Calculated properties

## CaFe2Si2 [Fmmm]
DFT-LDA results
V/N: 14.5 A^3/atom

## BeCd3SeTe3 [Pmm2]
evGW0@r2SCAN results
calculated direct band gap: 1.918 eV

## TiIn3 [I4/mmm]
HISS results
θD from the mean sound velocity: 296.3 K

## In [I4/mmm], +1.6% uniaxial strain along [110], other dimensions held
GGA-PBEsol results
N(E) within ~0.2 eV of EF: 0.424 states/eV per atom
average Fermi velocity: 15.66 10⁵ m/s
orientationally averaged unscreened plasma frequency: 10.38 eV
ρ × λ (directional average): 7.450 10⁻¹⁶ Ω m²
elastic strain energy: 1.453 meV per atom
uniaxial stress σ (positive in tension): 1.006 GPa
observed: unstrained In (I4/mmm): plasma energy 10.9 eV (unrestricted Drude plus two-Lorentz fit)

## monoclinic Sn2TaSe4Te2 [C2/m], +1% biaxial strain in the (001) plane, other dimensions held
r2SCAN+D3(BJ) results
calculated energy band gap: 0.00 eV

## orthorhombic TlBiO4 (thallium bismuth oxide) [Cmmm]
vdW-DF-cx results
remark: doubtful: a reported test of magnetic order or of stability may not show what is said of it
calculated energy band gap: 0.00 eV

## trigonal MgCO3 [P321], +2% uniaxial strain along [0001]
GW (G0W0 from r2SCAN) results
calculated energy band gap: 8.37 eV

## monoclinic TlCl2Br [Cm], at 4.5 GPa
B1WC results
calculated direct band gap: 2.868 eV